- manganochromite (MnCr$_{2}$O$_{4}$): HSE06 computed E$_{g}$ (direct) 4.19 eV; vs observed: band gap 2.5 eV (single crystal, 10 K, optical conductivity onset from reflectivity)
- Ti2SnO6 [Pca21]: r²SCAN+rVV10 magnetization M 0.00 Bohr magnetons per atom